Simulation summary

formula, space group, system, method, remark, result, measured
"(B, Lu)-codoped w-AlN with B on 8.33% and Lu on 8.33% of cation sites", -, "σ = 0, single SQS configuration, Al40B4Lu4N48", r²SCAN, not checked against measurements, cell length a 3.124 Å; lattice parameter c 4.953 Å, -
wurtzite GaN with Zn on 2.08% of the cation sites and O on 2.08% of the anion sites, -, "σ = 0, single SQS configuration, Ga47ZnN47O", PBEsol, not checked against measurements, cell length a 3.184 Å; lattice parameter c 5.187 Å, -
wurtzite AlN with Be on 8.33% of the cation sites and Zr on 8.33% of the cation sites, -, "stress-free, one quasi-random Al40Be4Zr4N48 cell", PBEsol, not checked against measurements, cell length a 3.143 Å; lattice parameter c 4.952 Å, -
"(Zn, Zr)-codoped w-Al0.75Sc0.25N with Zn on 2.08% and Zr on 2.08% of cation sites", -, "σ = 0, single SQS configuration, Al34Sc12ZrZnN48", LDA, not checked against measurements, cell length a 3.214 Å; lattice parameter c 4.957 Å, -
wurtzite-structure GaN with 33.3% of its cation sites occupied by Lu, -, "(0001) film, +1% biaxial strain, one Ga32Lu16N48 SQS", r2SCAN+rVV10, not checked against measurements, cell length a 3.391 Å; lattice parameter c 5.205 Å, -
C, "Fd-3m, no. 227", hydrostatic pressure fixed at 4 GPa, PBEsol, -, cell length a 3.544 Å, "C (diamond, Fd-3m) at ambient pressure: a = 3.57 Å (experimental reference value)"
"(Zn, Hf)-codoped w-AlN with Zn on 8.33% and Hf on 8.33% of cation sites", -, "(0001) film, +1% biaxial strain, one Al40Zn4Hf4N48 SQS", r2SCAN+rVV10, not checked against measurements, cell length a 3.193 Å; lattice parameter c 4.970 Å, -
polar orthorhombic (Pca21) ZrO2 with La on 12.5% of the cation sites and F on 6.25% of the anion sites, -, "stress-free, one quasi-random Zr28La4O60F4 cell", LDA, not checked against measurements, cell length a 5.277 Å; b-axis lattice parameter 5.091 Å; lattice parameter c 5.139 Å, -
"h-BN-like GaN with 16.7% B substitution on the cation sublattice, layers constrained to be planar", -, "+2% biaxial strain relative to the wurtzite phase's (0001) plane, one Ga40B8N48 SQS cell", PBEsol, not checked against measurements, cell length a 3.135 Å; lattice parameter c 5.124 Å, -
"ZnO:S (wurtzite, 2.08% of anion sites substituted)", -, "variable-cell relaxation to zero stress, Zn48O47S supercell", LDA, not checked against measurements, cell length a 3.198 Å; lattice parameter c 5.173 Å, -
polar orthorhombic (Pca21) ZrO2 with Fe on 18.8% of the cation sites and compensating vacancies on 4.69% of the O sites, -, "σ = 0, single SQS configuration, Zr26Fe6O61", LDA, not checked against measurements, cell length a 5.180 Å; b-axis lattice parameter 4.981 Å; lattice parameter c 5.017 Å, -
rock salt AlN with Zn on 4.17% of the cation sites and Si on 4.17% of the cation sites, -, "stress-free, one quasi-random Al44Zn2Si2N48 cell", LDA, not checked against measurements, cell length a 4.017 Å, -
polar orthorhombic (Pca21) HfO2 with La on 6.25% of the cation sites and compensating vacancies on 1.56% of the O sites, -, "stress-free, one quasi-random Hf30La2O63 cell", r2SCAN+rVV10, not checked against measurements, cell length a 5.263 Å; b-axis lattice parameter 5.043 Å; lattice parameter c 5.090 Å, -
fcc-Ir0.75Rh0.25 random alloy, -, -, r²SCAN, -, unit cell parameter a 3.834 Å; average bond length between iridium atoms 2.710 Å; Ir-Rh bond length (average) 2.712 Å; average bond length between rhodium atoms 2.716 Å, -
wurtzite-structure ZnO with 75% of its cation sites occupied by Mg, -, "σ = 0, single SQS configuration, Mg36Zn12O48", LDA, not checked against measurements, cell length a 3.236 Å; lattice parameter c 5.041 Å, -
D022 TaNi3, I4/mmm, -, RPBE, -, cell length a 3.6647 Å; c 7.5526 Å, "a = 3.627, c = 7.455 Å (diffraction)"
polar Pca2₁ phase of Hf0.5Zr0.5O2 with 12.5 cat.% Y and 12.5 cat.% Ta, -, "σ = 0, single SQS configuration, Hf12Zr12Y4Ta4O64", HSE06, not checked against measurements, cell length a 5.271 Å; b-axis lattice parameter 5.063 Å; lattice parameter c 5.093 Å, -
"(Zn, Zr)-codoped w-AlN with Zn on 8.33% and Zr on 8.33% of cation sites", -, "σ = 0, single SQS configuration, Al40Zn4Zr4N48", r²SCAN, not checked against measurements, cell length a 3.169 Å; lattice parameter c 5.021 Å, -
rutile TiO2 with 2 Al_Ti and 1 V_O per 12-f.u. cell, -, "one quasi-random supercell, fully relaxed lattice, P1 symmetry, parent rutile axes a ≤ b", LDA, not checked against measurements, a-axis length 4.523 Å; unit cell parameter b 4.524 Å; c 2.921 Å; V per formula unit 29.87 Å³; max. cell-angle deviation from 90° 1.2 degrees, -
AuCu3-type ScIn3, -, -, RPBE, -, cell length a 4.595 Å, a = 4.477 Å (Cu3Au type)
wurtzite-structure Al0.67Sc0.33N with 4.17% of its cation sites occupied by La, -, "σ = 0, single SQS configuration, Al30Sc16La2N48", r2SCAN+rVV10, not checked against measurements, cell length a 3.297 Å; lattice parameter c 5.040 Å, -
a random diamond-cubic Si0.667Ge0.333 alloy, -, -, r²SCAN, -, unit cell parameter a 5.514 Å; average bond length between germanium atoms 2.441 Å; Ge-Si bond length (average) 2.400 Å; average bond length between silicon atoms 2.363 Å, -
YB4, "P4/mbm, no. 127", -, r²SCAN, -, cell length a 7.102 Å; c 4.018 Å, "a = 7.12, c = 4.04 Å (UB4 type)"
"(Ca, Zr)-codoped w-AlN with Ca on 16.7% and Zr on 16.7% of cation sites", -, "(0001) film, -2% biaxial strain, one Al32Ca8Zr8N48 SQS", LDA, not checked against measurements, cell length a 3.219 Å; lattice parameter c 5.200 Å, -
TiPdGe, P-62m, -, r²SCAN, -, cell length a 6.589 Å; c 3.721 Å, "a = 6.603, c = 3.7 Å (X-ray diffraction)"
"(Ca, Ti)-codoped w-AlN with Ca on 16.7% and Ti on 16.7% of cation sites", -, "(0001) film, -1% biaxial strain, one Al32Ca8Ti8N48 SQS", PBEsol, not checked against measurements, cell length a 3.222 Å; lattice parameter c 5.141 Å, -
Sr2TiO4 (Ruddlesden-Popper), -, "(001) thin film, -1% in-plane biaxial strain, I4/mmm, ideal Ruddlesden-Popper setting with a ≤ b", r2SCAN+rVV10, not checked against measurements, a-axis length 3.837 Å; unit cell parameter b 3.837 Å; c 12.640 Å; V per formula unit 93.05 Å³; average cation–anion–cation bond angle between linked octahedra 180.0 degrees, -
wurtzite Al0.75Sc0.25N with Lu on 4.17% of the cation sites, -, "stress-free, one quasi-random Al34Sc12Lu2N48 cell", LDA, not checked against measurements, cell length a 3.227 Å; lattice parameter c 4.955 Å, -
wurtzite-structure AlN with 8.33% of its cation sites occupied by Sc, -, "(0001) film, -1% biaxial strain, one Al44Sc4N48 SQS", LDA, not checked against measurements, cell length a 3.094 Å; lattice parameter c 4.989 Å, -
polar Pca2₁ phase of HfO2 with 6.25 cat.% Y and 6.25 cat.% Nb, -, "(001) film, +2% biaxial strain, one Hf28Y2Nb2O64 SQS", PBEsol, not checked against measurements, cell length a 5.341 Å; b-axis lattice parameter 5.130 Å; lattice parameter c 4.996 Å, -
polar orthorhombic (Pca21) ZrO2, -, stress-free, LDA, -, cell length a 5.213 Å; b-axis lattice parameter 5.016 Å; lattice parameter c 5.031 Å, -
Hf-doped rutile TiO2 (1 Hf replacing Ti in 8 formula units), -, "(110) film biaxially strained by 0%, space group C2/m, indexed on the ideal rutile cell with a ≤ b", r2SCAN+rVV10, not checked against measurements; for one orientation of the dopants, a-axis length 4.621 Å; unit cell parameter b 4.621 Å; c 2.987 Å; V per formula unit 31.88 Å³; max. cell-angle deviation from 90° 0.5 degrees, -